Computed values

14H-SiC, external pressure of 7.5 GPa by PBE0@PBE -> calculated smallest valence-to-conduction band gap at the same k-point 4.632 eV [expt.: SiC (cubic, F-43m) at ambient pressure: smallest direct gap = 6.0 eV (300 K)]
MgSnSSe [Pmm2], at the lattice parameters of PbMgSSe by WC -> calculated smallest valence-to-conduction band gap at the same k-point 1.170 eV
Zn2SnSiO6 [R3], +3% biaxial strain in the (0001) plane, other dimensions held by HSE06@PBE -> calculated smallest valence-to-conduction band gap at the same k-point 3.458 eV
Y2Se2HI [Pmm2], +1.5% (010) biaxial strain by DFT (LDA) (remark: doubtful: the gap is so narrow that the bands may be crossed or inverted) -> calculated smallest valence-to-conduction band gap at the same k-point 0.399 eV
GaAgCs2Cl6 [P-3m1], +0.8% [0001] uniaxial strain by HSE06@PBE -> calculated smallest valence-to-conduction band gap at the same k-point 3.875 eV
ordered Ba0.5Sr0.5TiO3 [I4mm], +4.5% strain along [100], no Poisson relaxation by GLLB-SC -> calculated smallest valence-to-conduction band gap at the same k-point 3.726 eV [expt.: Ba0.5Sr0.5TiO3 (alloy, Pm-3m): smallest direct gap = 3.96 eV (film, optical transmittance)]
GeBiSb3Te7 [P3m1], -1.2% (0001) biaxial strain by DFT-r2SCAN -> calculated smallest valence-to-conduction band gap at the same k-point 0.275 eV
TiCuRbN2 [P-4m2], +3% [100] uniaxial strain by DFT (LDA) -> calculated smallest valence-to-conduction band gap at the same k-point 0.889 eV